Sc5Ga3 (P63/mcm, No. 193)
functional: r2SCAN meta-GGA
magnetic moment: 0.0 μB per atom

α-diantimony tritelluride
functional: DFT (PBEsol)
elastic constant C33: 45.7 GPa
elastic constant C44: 32.9 GPa
elastic constant C66: 30.4 GPa

cubic vanadium(III) nitride
functional: r2SCAN meta-GGA
formation energy: -1.2 eV per atom
expt.: formation enthalpy = -218 kJ/mol, or -1.13 eV/atom (face centred cubic)

C40 niobium disilicide
functional: r2SCAN0
lattice constant a: 4.763 Å
lattice constant c: 6.547 Å
expt.: a = 4.785, c = 6.576 Å (CrSi2 type (C40), X-ray diffraction)

PdPb2 (I4/mcm, No. 140)
functional: DFT-LDA
longitudinal speed of sound: 3.06 km/s
transverse speed of sound: 1.35 km/s
Debye temperature: 161 K
expt.: Debye temperature = 152 K (calorimetric, low-temperature specific heat)

EuWO4 (I41/a)
functional: PBE0
spin moment of Eu: 6.81 μB
spin moment of W: 0.01 μB

scheelite-type strontium tungsten oxide
functional: PBE+U
electronic permittivity: 3.45

W5B21 (P63/m, No. 176)
functional: B3LYP
bulk modulus: 284 GPa